{"formula": "L12 La3In", "sg": "Pm-3m", "xc": "PET-OMat-S (machine-learned potential)", "min. optical phonon freq. at Γ (imag. as negative) [1/cm]": 41.17}
{"formula": "rock-salt RbI", "sg": "Fm-3m", "case": "at 1.5 GPa", "xc": "GW (G₀W₀@LDA)", "computed energy band gap [eV]": 6.0, "experiment": "RbI (rocksalt, Fm-3m) at ambient pressure: band gap 6.1 eV"}
{"formula": "SrIn2Ag", "sg": "P4/mmm", "case": "-1.5% uniaxial deformation along [100]", "xc": "DFT (r2SCAN)", "computed energy band gap [eV]": 0.0}
{"formula": "ceria (CeO2)", "sg": "Fm-3m", "case": "-2% uniaxial deformation along [110]", "xc": "PBE+D3(BJ)", "volume per atom [Å3/atom]": 13, "experiment": "unstrained CeO2 (Fm-3m): volume 13.20 Å³/atom (diffraction)"}
{"formula": "GeHfO4", "sg": "Cmmm", "xc": "LDA+U", "computed energy band gap [eV]": 1.4}
{"formula": "orthorhombic Cu2GeSe3", "sg": "Imm2", "xc": "SCAN", "DOS near EF (about ±0.4 eV) [states/eV per atom]": 0.169}
{"formula": "Cs2PbSnCl6", "sg": "P4/mmm", "xc": "DFT-PBE", "lattice parameter a [Å]": 5.678, "cell parameter along the c axis [Å]": 11.38, "mass density [g/cm³]": 3.642, "average nearest-neighbor distance [Å]": 3.058, "d_min(Pb–first shell) [Å]": 2.839, "longest Pb–X distance (X = first-shell neighbor) [Å]": 2.884}
{"formula": "YGaO3", "sg": "P63/mmc", "xc": "SevenNet-l3i5 (machine-learned potential)", "modulus of rigidity (Hill average) [GPa]": 66.09, "Young's modulus E in the Hill approximation [GPa]": 174.6, "elastic stiffness constant C11 [GPa]": 227.2, "elastic stiffness constant C12 [GPa]": 110.8, "elastic stiffness constant C13 [GPa]": 141.4, "elastic stiffness constant C33 [GPa]": 226.0}
{"formula": "Sn2FeTaO6", "sg": "P4/mmm", "xc": "WC", "remark": "not the ground state; doubtful: it includes the strain energy of another functional's geometry", "heat of formation [eV atom⁻¹]": -1.7}
{"formula": "InBNP", "sg": "R3m", "xc": "DFT-PBEsol", "modulus of rigidity (Hill average) [GPa]": 75.79, "Young's modulus E in the Hill approximation [GPa]": 191.8, "elastic stiffness constant C11 [GPa]": 247.7, "elastic stiffness constant C12 [GPa]": 69.26, "elastic stiffness constant C13 [GPa]": 64.45, "elastic stiffness constant C33 [GPa]": 344.3}
{"formula": "Ba2PbSnO6", "sg": "P4/mmm", "case": "(001) in-plane biaxial strain of +0.5%", "xc": "DFT-PBEsol", "volume per atom [Å3/atom]": 15}
{"formula": "antiperovskite MgCCo3", "case": "ferromagnetic configuration", "xc": "DFT-PBE", "volume per atom [Å3/atom]": 11}
{"formula": "PtPdSi", "sg": "F-43m", "case": "(001) in-plane biaxial strain of +1.5%", "xc": "DFT-PBEsol", "volume per atom [Å3/atom]": 15}
{"formula": "NaMnAs", "sg": "P4/nmm", "case": "(110) in-plane biaxial strain of +2.4%", "xc": "DFT (LDA)", "remark": "doubtful: the gap is so narrow that the bands may be inverted", "conduction-band effective mass [m0]": 1.43}
{"formula": "ordered W0.5Mo0.5Ge0.5Si1.5", "sg": "Pm", "case": "(001) in-plane biaxial strain of +2%", "xc": "optB88-vdW", "computed energy band gap [eV]": 0.0}
{"formula": "PbCaSb4O12", "sg": "P-31m", "xc": "vdW-DF-C09", "conduction-band effective mass [m0]": 0.38}
{"formula": "ordered Sc0.8In0.2N", "sg": "C2/m", "xc": "SevenNet-l3i5+D3(BJ) (machine-learned potential)", "min. optical phonon freq. at Γ (imag. as negative) [1/cm]": 136.3}
{"formula": "KZn2", "sg": "Fd-3m", "xc": "PBE+D3(BJ)", "remark": "doubtful", "DOS near EF (about ±0.2 eV) [states/eV per atom]": 0.527}
{"formula": "ScS", "sg": "Fm-3m", "case": "on the lattice of LaS", "xc": "DFT (LDA)", "DOS near EF (about ±0.2 eV) [states/eV per atom]": 0.903, "average band velocity magnitude at EF [10⁵ m/s]": 4.645, "modulus of rigidity (Hill average) [GPa]": 13.53, "Young's modulus E in the Hill approximation [GPa]": 28.19, "elastic stiffness constant C11 [GPa]": 18.70, "elastic stiffness constant C12 [GPa]": 6.04}
{"formula": "Ruddlesden-Popper Sr2TiO4", "case": "(110) in-plane biaxial strain of -1%", "xc": "DFT-PBE", "remark": "without LO-TO splitting", "maximum zone-center phonon frequency (no LO-TO splitting) [1/cm]": 554, "experiment": "unstrained Sr2TiO4 (I4/mmm): highest zone-centre phonon 578 cm⁻¹ (powder, Raman)"}
{"formula": "Pb2ZrTaO6", "sg": "P4/mmm", "case": "(001) in-plane biaxial strain of -2.25%", "xc": "DFT (r2SCAN)", "lattice parameter a [Å]": 5.690, "cell parameter along the c axis [Å]": 4.171, "mass density [g/cm³]": 9.622, "average nearest-neighbor distance [Å]": 2.173, "d_min(O–first shell) [Å]": 1.961, "longest O–X distance (X = first-shell neighbor) [Å]": 2.086}
{"formula": "ordered Hg0.5Mg0.5S", "sg": "P3m1", "xc": "DFT-PBE", "remark": "doubtful", "ε∞ (isotropic average)": 6.598, "long-wavelength refractive index n∞ averaged over polarisation directions": 2.569}
{"formula": "HfSi3C2Ge2", "sg": "P3m1", "case": "at 4 GPa", "xc": "DFT-PBE", "DOS near EF (about ±0.2 eV) [states/eV per atom]": 0.261}
{"formula": "InGa4AsSb4", "sg": "R3m", "case": "-2% biaxial strain in the (0001) plane", "xc": "DFT-PBEsol", "DOS near EF (about ±0.2 eV) [states/eV per atom]": 0.066, "elastic strain energy [meV per atom]": 8.375, "direction-averaged in-plane stress σip (positive for tension) [GPa]": -2.316}
{"formula": "TiO2", "sg": "P6_422", "case": "(0001) in-plane biaxial strain of -2%", "xc": "DFT-PBEsol", "conduction-band effective mass [m0]": 1.16, "experiment": "unstrained TiO2 (anatase, I41/amd): electron mass 1 m_e (smallest effective mass, slightly oxygen-deficient)"}
{"formula": "Fe5Co4Pd", "sg": "P4/mmm", "case": "(001) in-plane biaxial strain of +1%", "xc": "vdW-DF-C09", "largest local magnetic moment (spin contribution) [μB]": 2.931}
{"formula": "YFe6Ga2Ge4", "sg": "Cmcm", "xc": "DFT-PBE", "largest local magnetic moment (spin contribution) [μB]": 1.730}
{"formula": "ordered ZnGe0.5Si0.5N2", "sg": "P2_1", "xc": "HSE06@PBE", "computed minimum direct band gap [eV]": 3.944}
{"formula": "Ga2AlSb3", "sg": "P3m1", "xc": "DFT (LDA)", "remark": "doubtful: the gap is so narrow that the bands may be inverted", "conduction-band effective mass [m0]": 0.11}
{"formula": "InBSb2", "sg": "P3m1", "case": "-1.6% biaxial strain in the (11-20) plane", "xc": "PBE+D3(BJ)", "remark": "doubtful: the k-mesh, or the interpolation on it, may be too coarse", "DOS near EF (about ±0.2 eV) [states/eV per atom]": 0.242}
{"formula": "ordered W0.5Mo0.5", "sg": "Cmmm", "case": "(100) in-plane biaxial strain of -2%", "xc": "DFT-PBEsol", "longest W–X distance (X = first-shell neighbor) [Å]": 2.703, "εzz (z normal to the (100) plane) [%]": 1.540}
{"formula": "orthorhombic NaBF4", "xc": "DFT (r2SCAN)", "remark": "without LO-TO splitting", "maximum zone-center phonon frequency (no LO-TO splitting) [1/cm]": 1106}